Simulation summary

## AlC2N [Pmm2]
DFT (PBEsol) results
remark: without LO-TO splitting
highest phonon wavenumber at q = 0 (without LO–TO splitting): 1014 cm^-1

## 1T-PtSe2 [P-3m1], at 2 GPa
vdW-DF-cx results
remark: without LO-TO splitting
highest phonon wavenumber at q = 0 (without LO–TO splitting): 222 cm^-1

## germanium(II) sulfide (GeS), two-dimensional (2D) nanosheet, uniaxially strained in-plane by -1.2%, normal to a shortest lattice vector
DFT-LDA results
remark: without LO-TO splitting
highest phonon wavenumber at q = 0 (without LO–TO splitting): 329 cm^-1

## GaAlP2 [P-4m2]
GFN1-xTB (tight binding) results
remark: without LO-TO splitting
highest phonon wavenumber at q = 0 (without LO–TO splitting): 369 cm^-1

## GaIn3N4 [Pm], [010]–[100] shear strain: +3.6%
CHGNet 0.3.0 (machine-learned potential) results
remark: without LO-TO splitting
highest phonon wavenumber at q = 0 (without LO–TO splitting): 518 cm^-1

## WZrSe4 [P4/mmm]
PET-OMat-S (machine-learned potential) results
remark: without LO-TO splitting
highest phonon wavenumber at q = 0 (without LO–TO splitting): 214 cm^-1

## wurtzite indium monophosphide
DFT (PBE) results
remark: without LO-TO splitting
highest phonon wavenumber at q = 0 (without LO–TO splitting): 315 cm^-1
measured: InP (zinc blende, F-43m): highest zone-centre phonon = 305 cm⁻¹ (single crystal, 300 K, Raman scattering)

## MgPbO2 [P4mm]
rev-vdW-DF2 results
remark: without LO-TO splitting
highest phonon wavenumber at q = 0 (without LO–TO splitting): 554 cm^-1

## TiSnBa2O6 [P4/mmm], +3% (001) biaxial strain
DFT (PBE) results
remark: without LO-TO splitting
highest phonon wavenumber at q = 0 (without LO–TO splitting): 692 cm^-1

## WC2 [P6222]
DFT (PBE) results
remark: without LO-TO splitting
highest phonon wavenumber at q = 0 (without LO–TO splitting): 692 cm^-1

## Ta3V3C2N [P3]
SevenNet-l3i5 (machine-learned potential) results
remark: without LO-TO splitting
highest phonon wavenumber at q = 0 (without LO–TO splitting): 637 cm^-1

## Ba3Si [P63/mcm]
PBE+D3(BJ) results
remark: without LO-TO splitting
highest phonon wavenumber at q = 0 (without LO–TO splitting): 194 cm^-1

## YInCs2BrCl5 [I4mm]
PET-OMat-S (machine-learned potential) results
remark: without LO-TO splitting
highest phonon wavenumber at q = 0 (without LO–TO splitting): 260 cm^-1

## L10 NiFe [P4/mmm], at 3 GPa
MACE-MPA-0 (machine-learned potential) results
remark: without LO-TO splitting
highest phonon wavenumber at q = 0 (without LO–TO splitting): 260 cm^-1

## half-Heusler PtTiGe, -0.5% (111) biaxial strain
DFT (PBEsol) results
remark: without LO-TO splitting
highest phonon wavenumber at q = 0 (without LO–TO splitting): 251 cm^-1

## 2H-SiGe, -2.4% biaxial strain in (0001), no Poisson relaxation
Tersoff (force field) results
remark: without LO-TO splitting
highest phonon wavenumber at q = 0 (without LO–TO splitting): 478 cm^-1
measured: Si0.5Ge0.5 (diamond-type random alloy, Fd-3m): highest zone-centre phonon = 490 cm⁻¹ (film, 300 K, Raman scattering)

## Mg5Zn2O7 [C2/m], +4.5% uniaxial strain along [010], other dimensions held
DFT (PBEsol) results
remark: without LO-TO splitting
highest phonon wavenumber at q = 0 (without LO–TO splitting): 558 cm^-1

## Pb3S2Se [P3m1]
DFT (PBE) results
remark: without LO-TO splitting
highest phonon wavenumber at q = 0 (without LO–TO splitting): 225 cm^-1

## TiHfSrBaO6 [P4/nmm]
DFT (PBEsol) results
remark: without LO-TO splitting
highest phonon wavenumber at q = 0 (without LO–TO splitting): 885 cm^-1

## Cs2AuCuO2 [C2/m]
DFT (PBEsol) results
remark: without LO-TO splitting
highest phonon wavenumber at q = 0 (without LO–TO splitting): 605 cm^-1

## beta-tritin tetranitride [P63/m]
PET-OMat-S (machine-learned potential) results
remark: without LO-TO splitting
highest phonon wavenumber at q = 0 (without LO–TO splitting): 735 cm^-1

## ZnGeSi2O7 [C2], on the lattice of ZnSnSi2O7
MACE-MPA-0 (machine-learned potential) results
remark: without LO-TO splitting
highest phonon wavenumber at q = 0 (without LO–TO splitting): 1019 cm^-1

## BiZnHgBr [P3m1]
PET-OMat-S (machine-learned potential) results
remark: without LO-TO splitting
highest phonon wavenumber at q = 0 (without LO–TO splitting): 167 cm^-1

## CaBa3As2O [P4/mmm]
MACE-MPA-0 (machine-learned potential) results
remark: without LO-TO splitting
highest phonon wavenumber at q = 0 (without LO–TO splitting): 341 cm^-1

## Al2NP [P3m1], -1% (0001) biaxial strain
DFT (PBEsol) results
remark: without LO-TO splitting
highest phonon wavenumber at q = 0 (without LO–TO splitting): 645 cm^-1

## 4H-zinc monosulfide [P63mc], +1.6% biaxial strain in (0001), no Poisson relaxation
DFT (PBE) results
remark: without LO-TO splitting
highest phonon wavenumber at q = 0 (without LO–TO splitting): 314 cm^-1
measured: unstrained ZnS (F-43m): highest zone-centre phonon = 277.5 cm⁻¹ (16 K, Raman scattering)

## AlTlSb2 [P-4m2], [100]–[001] shear strain: +3%
DFT (PBEsol) results
remark: without LO-TO splitting
highest phonon wavenumber at q = 0 (without LO–TO splitting): 291 cm^-1

## GdN [Fm-3m]
PET-OMat-S (machine-learned potential) results
remark: without LO-TO splitting
highest phonon wavenumber at q = 0 (without LO–TO splitting): 71 cm^-1

## Cd2AsF [P-6m2]
SevenNet-0 (machine-learned potential) results
remark: without LO-TO splitting
highest phonon wavenumber at q = 0 (without LO–TO splitting): 191 cm^-1

## ZnLa2SiO6 [P4/mmm]
DFT (PBEsol) results
remark: without LO-TO splitting
highest phonon wavenumber at q = 0 (without LO–TO splitting): 891 cm^-1

## PAsO4 [Pnma]
PBE+D3(BJ) results
remark: without LO-TO splitting
highest phonon wavenumber at q = 0 (without LO–TO splitting): 1218 cm^-1

## Ni2Pt3Co5 [P4/mmm]
PET-OMat-S (machine-learned potential) results
remark: without LO-TO splitting
highest phonon wavenumber at q = 0 (without LO–TO splitting): 251 cm^-1